DFT results

* D022 niobium trialuminide (I4/mmm, No. 139): r²SCAN-L a-axis length 3.826 Å, lattice parameter c 8.561 Å; vs measured: a = 3.845, c = 8.601 Å (D0_22)
* ZrSeS (P3m1): SCAN a-axis length 3.746 Å, lattice parameter c 6.176 Å
* monoclinic I6 Te1 Tl2 (P2_1/c, No. 14): DFT-PBE a-axis length 7.993 Å, unit cell dimension b 8.816 Å, lattice parameter c 13.793 Å, interaxial angle β 124.50 deg; vs measured: a = 7.765, b = 8.174, c = 13.756 Å (X-ray powder diffraction, on the paper's own axes)
* tellurobismuthite (bismuth telluride): revPBE (remark: it relaxed far from the starting structure) a-axis length 4.472 Å, lattice parameter c 42.700 Å; vs measured: a = 4.38, c = 30.6 Å (tellurobismuthite, natural mineral, trace Se, X-ray powder diffraction)
* tetragonal tungsten oxytetrachloride (I4, No. 79): LAK a-axis length 8.457 Å, lattice parameter c 3.995 Å; vs measured: a = 8.48, c = 3.99 Å
* K3Cu3Th2S7 (Cmcm): SCAN a-axis length 4.042 Å, unit cell dimension b 14.131 Å, lattice parameter c 24.593 Å
* AlTi4N3 (P63/mmc): r²SCAN+rVV10 a-axis length 2.974 Å, lattice parameter c 23.366 Å; vs measured: a = 2.99, c = 23.37 Å
* CsCl-type ScPt: HSEsol a-axis length 3.259 Å; vs measured: a = 3.27 Å (diffraction)
* CsTmZnTe3 (Cmcm): B3LYP a-axis length 4.487 Å, unit cell dimension b 17.591 Å, lattice parameter c 11.853 Å; vs measured: a = 4.347, b = 16.712, c = 11.516 Å (153 K, diffraction, on the paper's own axes)
* monoclinic sodium trititanate (P2_1/m, No. 11): SCAN a-axis length 8.513 Å, unit cell dimension b 3.778 Å, lattice parameter c 9.113 Å, interaxial angle β 101.73 deg
* orthorhombic potassium thioantimonate: RPBE a-axis length 11.310 Å, unit cell dimension b 11.871 Å, lattice parameter c 8.035 Å; vs measured: a = 10.712, b = 11.289, c = 7.705 Å (diffraction, on the paper's own axes)
* Tl6SI4 (P4/mnc): DFT-HSE06 a-axis length 9.479 Å, lattice parameter c 9.950 Å; vs measured: a = 9.176, c = 9.588 Å (293 K, diffraction)
* orthorhombic neodymium(III) telluride (Pnma, No. 62): BLYP a-axis length 12.562 Å, unit cell dimension b 4.521 Å, lattice parameter c 12.471 Å; vs measured: a = 12.186, b = 4.387, c = 11.869 Å (153 K, diffraction, on the paper's own axes)
* monazite-type cerium phosphate: SCAN a-axis length 6.454 Å, unit cell dimension b 7.031 Å, lattice parameter c 8.183 Å, interaxial angle β 126.10 deg; vs measured: b = 7.016 Å (diffraction, on the paper's own axes)
* monoclinic manganese tetraboride (P2_1/c, No. 14): BEEF-vdW a-axis length 5.446 Å, unit cell dimension b 5.359 Å, lattice parameter c 5.477 Å, interaxial angle β 114.91 deg; vs measured: a = 5.896, b = 5.367, c = 5.503 Å (monoclinic, P2_1/c setting, powder XRD, on the paper's own axes)
* nickelphosphide (trinickel phosphide): r²SCANh a-axis length 8.822 Å, lattice parameter c 4.314 Å; vs measured: a = 8.954 Å (Ni3P type, 298 K, powder XRD)
* rhombohedral bismuth: rev-vdW-DF2 a-axis length 4.571 Å, lattice parameter c 11.877 Å; vs measured: a = 4.55 Å (hexagonal axes)
* hexagonal Mo3 Ni2 O8 (P6_3mc, No. 186): DFT-PBE a-axis length 5.775 Å, lattice parameter c 9.946 Å; vs measured: a = 5.757, c = 9.88 Å (300 K, powder diffraction)
* ZnAs (Pbca): PBE0 a-axis length 5.669 Å, unit cell dimension b 7.296 Å, lattice parameter c 7.593 Å; vs measured: a = 5.673, b = 7.275, c = 7.557 Å (300 K, diffraction, on the paper's own axes)
* spinel ZnCr2S4 (Fd-3m): MS2 a-axis length 9.982 Å; vs measured: a = 9.983 Å (cubic spinel, powder, 300 K, X-ray diffraction)
* monoclinic Cu1 Nb2 Se12 Tl3 (P2_1/c, No. 14): r²SCAN0 a-axis length 9.840 Å, unit cell dimension b 13.609 Å, lattice parameter c 17.034 Å, interaxial angle β 118.31 deg
* monoclinic europium oxysulfate (C2/c, No. 15): r²SCANh a-axis length 13.802 Å, unit cell dimension b 4.170 Å, lattice parameter c 8.081 Å, interaxial angle β 107.38 deg
* orthorhombic Al2 H2 O6 Si1 (Pnma, No. 62): r²SCAN+D4 a-axis length 8.939 Å, unit cell dimension b 8.501 Å, lattice parameter c 4.656 Å
* Li2In2GeSe6 (Cc): revPBE a-axis length 13.162 Å, unit cell dimension b 7.773 Å, lattice parameter c 13.072 Å, interaxial angle β 109.50 deg; vs measured: a = 12.723, b = 7.453, c = 12.67 Å (single crystal, 296 K, single-crystal diffraction, on the paper's own axes)
* orthorhombic Cs1 Ge1 Se4 Sm1 (P2_12_12_1, No. 19): DFT-PBEsol a-axis length 6.709 Å, unit cell dimension b 7.028 Å, lattice parameter c 18.279 Å; vs measured: a = 6.707, b = 7.067, c = 18.334 Å (298 K, diffraction, on the paper's own axes)
* brownmillerite Sr2Co2O5 (Ima2, No. 46): PBE+D3 a-axis length 16.201 Å, unit cell dimension b 5.403 Å, lattice parameter c 5.331 Å; vs measured: a = 5.47, b = 5.574, c = 15.745 Å (brownmillerite, on the paper's own axes)
* zinc-blende InSb (F-43m): vdW-DF2 a-axis length 6.842 Å; vs measured: a = 6.479 Å (zincblende)
* 1T-titanium diselenide: revPBE (remark: it relaxed far from the starting structure) a-axis length 3.574 Å, lattice parameter c 9.089 Å; vs measured: a = 3.537, c = 6.007 Å (1T, powder)
* cubic Er1 Pd1 Sb1 (F-43m, No. 216): LAK a-axis length 6.625 Å; vs measured: a = 6.472 Å (single crystal, single-crystal X-ray diffraction)
* high-temperature monoclinic Bi2MoO6: r²SCAN+D3 (remark: D3 may have made this false) a-axis length 17.189 Å, unit cell dimension b 22.436 Å, lattice parameter c 5.565 Å, interaxial angle β 90.46 deg
* orthorhombic perovskite strontium hafnate (Pnma, No. 62): r²SCAN+D4 a-axis length 5.788 Å, unit cell dimension b 8.150 Å, lattice parameter c 5.758 Å; vs measured: a = 4.069 Å (perovskite, pseudocubic cell, on the paper's own axes)
* orthorhombic Cu1 Rb2 S4 V1 (Fddd, No. 70): DFT-PBEsol a-axis length 5.362 Å, unit cell dimension b 13.234 Å, lattice parameter c 23.234 Å; vs measured: a = 5.448, b = 13.31, c = 23.431 Å (293 K, diffraction, on the paper's own axes)